First-principles data

Crystal & Symmetry & System & Functional & Remark & Net magnetic moment [μB/atom] & expt. \\
\hline
Mg$_4$InFeO$_7$ & No. 194 & - & PBE+U & - & 0.39 & - \\
Y$_2$MoN$_2$O$_2$ & No. 187 & - & DFT (PBEsol) & - & 0.11 & - \\
Ni$_2$Cu & No. 225 & at 20 GPa & optB88-vdW & - & 0.30 & - \\
GdAgGe & P-62m & +1.6% biaxial strain in the (0001) plane, other dimensions held & DFT-LDA & - & 2.34 & - \\
Li$_2$FeP$_2$S$_6$ & No. 149 & +1% biaxial strain in the (0001) plane & DFT (PBEsol) & - & 0.36 & - \\
PFeO$_3$ & No. 99 & at 5 GPa & r²SCAN+rVV10 & - & 1.00 & - \\
MoReTe$_4$ & No. 187 & at 4.5 GPa & DFT-LDA & - & 0.00 & - \\
Ca$_3$GdNiO$_6$ & No. 167 & - & PBE+U & - & 0.73 & - \\
B1 holmium antimonide & - & - & DFT (PBE) & - & 1.88 & - \\
MnGeS$_2$ & No. 12 & -1.5% biaxial strain in the (001) plane, other dimensions held & DFT (PBE) & - & 0.00 & - \\
γ-nickel & - & - & r2SCAN meta-GGA & - & 0.73 & saturation moment per atom = 0.6 μB (fcc) \\
MnZn$_4$ & No. 229 & - & DFT (PBE) & not the ground state & 0.00 & - \\
Co$_7$Cu & No. 12 & +1% uniaxial strain along [001] & DFT (PBEsol) & - & 1.42 & - \\
PdCrO2 & C2/m & -3% uniaxial strain along [010] & r2SCAN meta-GGA & - & 0.00 & - \\
Fe$_2$CoNi & No. 63 & on the lattice of Fe2CoPd & DFT (PBEsol) & - & 2.02 & - \\
MnTiO3 & R3c & - & SCAN & - & 0.00 & - \\
WTi$_3$O$_8$ & No. 12 & - & AM05 & doubtful: the result may owe much to the strain of another method's geometry & 0.02 & - \\
Pt$_3$Ni$_{12}$Al & No. 123 & - & DFT (PBE) & - & 0.45 & - \\
MoVS$_2$Se$_2$ & No. 187 & -0.75% biaxial strain in the (0001) plane & DFT-LDA & - & 0.07 & - \\
BaLaCo$_2$O$_6$ & No. 123 & - & DFT (PBEsol) & doubtful & 0.43 & saturation moment per atom = 0.3 μB (5 K, SQUID magnetometry) \\
RuRhCo$_6$ & No. 25 & - & DFT (PBEsol) & - & 1.10 & - \\
Co2WTeO8 & P2 & - & r²SCAN+rVV10 & - & 0.50 & - \\
Mo4GaSe8 & F-43m & -0.5% biaxial strain in the (111) plane & DFT (PBEsol) & - & 0.07 & - \\
Mn$_2$SbFeO$_6$ & No. 14 & - & r2SCAN meta-GGA & - & 0.50 & Mn2SbFeO6 (ilmenite-type, Fe/Sb disordered, R-3): saturation moment per atom = 0.435 μB (ceramic, 10 K, SQUID magnetometry) \\